First-principles data

At the DFT-r2SCAN level, Cd3Mg2S3Se2 in R3m (remark: without LO-TO splitting) shows a highest optical phonon frequency at Γ of 382 cm⁻¹.
According to DFT (LDA), Al4AsS3 in I4/mmm (remark: without LO-TO splitting) has a highest optical phonon frequency at Γ of 291 cm⁻¹.
According to DFT-r2SCAN, Ga4Sb3As in P3m1 (remark: without LO-TO splitting) has a highest optical phonon frequency at Γ of 250 cm⁻¹.
According to SG4, Pd2P in Fm-3m (remark: without LO-TO splitting) has a highest optical phonon frequency at Γ of 285 cm⁻¹.
According to r2SCAN+rVV10, Nb2PdTe6 in C2/m (remark: without LO-TO splitting) has a highest optical phonon frequency at Γ of 242 cm⁻¹.
At the DFT-r2SCAN level, RhTi2 in I4/mmm (-1% isotropic strain within the (100) plane) (remark: without LO-TO splitting) shows a highest optical phonon frequency at Γ of 357 cm⁻¹.
According to DFT-PBEsol, hafnium digermanide (HfGe2) in Cmcm (under biaxial strain of +1.5% in the (001) plane, other dimensions fixed) (remark: without LO-TO splitting) has a highest optical phonon frequency at Γ of 229 cm⁻¹.
At the optB88-vdW level, Rb2SBr4I2 in C2/m (remark: without LO-TO splitting) shows a highest optical phonon frequency at Γ of 279 cm⁻¹.
At the SevenNet-0 (machine-learned potential) level, Ga2In2AsP3 in R3m (external pressure of 1 GPa) (remark: without LO-TO splitting) shows a highest optical phonon frequency at Γ of 414 cm⁻¹.
At the SevenNet-0 (machine-learned potential) level, MoZr2C in P-6m2 (remark: without LO-TO splitting) shows a highest optical phonon frequency at Γ of 519 cm⁻¹.
According to DFT-HSE06, ZrSi2C3 in Imm2 (+3% uniaxial strain along [010], other dimensions held) (remark: without LO-TO splitting) has a highest optical phonon frequency at Γ of 785 cm⁻¹.
According to MACE-MPA-0 (machine-learned potential), AlInTe2 in R-3m (remark: without LO-TO splitting) has a highest optical phonon frequency at Γ of 223 cm⁻¹.
According to DFT-PBEsol, calcium trisulfide (CaS3) in Aea2 (under biaxial strain of -2.25% in the (001) plane, other dimensions fixed) (remark: without LO-TO splitting) has a highest optical phonon frequency at Γ of 482 cm⁻¹.
When BN (rhombohedral, ABC stacking, R3m) at ambient pressure is measured, the highest zone-centre phonon is 1366 cm⁻¹ (powder, Raman spectroscopy). At the r2SCAN+rVV10 level, rhombohedral boron nitride (external pressure of 1.5 GPa) (remark: without LO-TO splitting) shows a highest optical phonon frequency at Γ of 1371 cm⁻¹.
According to BEEF-vdW, PdPtTa2 in Cmmm (under biaxial strain of +1.5% in the (001) plane, other dimensions fixed) (remark: without LO-TO splitting) has a highest optical phonon frequency at Γ of 178 cm⁻¹.
According to SevenNet-l3i5 (machine-learned potential), ReB2 in P63/mmc (remark: without LO-TO splitting) has a highest optical phonon frequency at Γ of 813 cm⁻¹.
At the DFT-PBEsol level, HfRhP in F-43m (remark: without LO-TO splitting) shows a highest optical phonon frequency at Γ of 256 cm⁻¹.
According to HSE03, Sn4AgCo in P4/mmm (remark: without LO-TO splitting) has a highest optical phonon frequency at Γ of 177 cm⁻¹.
According to DFT-r2SCAN, Ba2AgO2Br in R-3m (remark: without LO-TO splitting) has a highest optical phonon frequency at Γ of 537 cm⁻¹.
In experiments on AgInTe2 (I-42d), the highest zone-centre phonon is 168 cm⁻¹ (far-infrared reflectivity). At the DFT-PBEsol level, silver indium ditelluride (AgInTe2) in R3m (remark: without LO-TO splitting) shows a highest optical phonon frequency at Γ of 179 cm⁻¹.
According to DFT-PBEsol, SnSi9 in R3m (remark: without LO-TO splitting) has a highest optical phonon frequency at Γ of 492 cm⁻¹.
According to DFT-r2SCAN, ZnBa2O3 in Pnma (remark: without LO-TO splitting) has a highest optical phonon frequency at Γ of 495 cm⁻¹.
At the DFT-r2SCAN level, TeO3 in R-3c (remark: without LO-TO splitting) shows a highest optical phonon frequency at Γ of 860 cm⁻¹.
According to DFT-HSE06, Mg4PtCu in I422 (remark: without LO-TO splitting) has a highest optical phonon frequency at Γ of 273 cm⁻¹.
According to DFT-PBEsol, Cd2SrBr6 in P-62m (remark: without LO-TO splitting) has a highest optical phonon frequency at Γ of 162 cm⁻¹.
In experiments on unstrained SiS2 (bulk chain structure of edge-sharing tetrahedra, Ibam), the highest zone-centre phonon is 630 cm⁻¹ (Raman). At the PBEsol+D3(BJ) level, CdI2-type silicon(IV) sulfide (-1% strain applied along the [11-20] axis) (remark: without LO-TO splitting) shows a highest optical phonon frequency at Γ of 590 cm⁻¹.
At the DFT-r2SCAN level, Cu2PdFe in P4mm (+2% strain applied along the [100] axis) (remark: without LO-TO splitting) shows a highest optical phonon frequency at Γ of 252 cm⁻¹.
According to DFT-r2SCAN, CoBaO2 in Cmcm (remark: without LO-TO splitting) has a highest optical phonon frequency at Γ of 626 cm⁻¹.
At the PET-OMAD-S (machine-learned potential) level, ScZrLa2Ge2 in Immm (remark: without LO-TO splitting) shows a highest optical phonon frequency at Γ of 232 cm⁻¹.
At the DFT-PBEsol level, PdLaGe2Si in I4mm (+1% isotropic strain within the (100) plane) (remark: without LO-TO splitting) shows a highest optical phonon frequency at Γ of 344 cm⁻¹.
According to DFT-r2SCAN, Al4PAs2Sb in Pmm2 (remark: without LO-TO splitting) has a highest optical phonon frequency at Γ of 419 cm⁻¹.
According to MACE-MPA-0 (machine-learned potential), Ag4CaBaSi4 in Cmmm (remark: without LO-TO splitting) has a highest optical phonon frequency at Γ of 398 cm⁻¹.